{"compound": "Cs2LiInI6", "space_group": "P4/mmm", "method": "revPBE+D3(BJ)", "E_f [eV/atom]": -1.42}
{"compound": "wurtzite InP", "space_group": "No. 186", "method": "DFT (PBE)", "mean atomic volume [Å3/atom]": 26.4, "experiment": "InP (F-43m): volume = 25.41 Å³/atom (diffraction)"}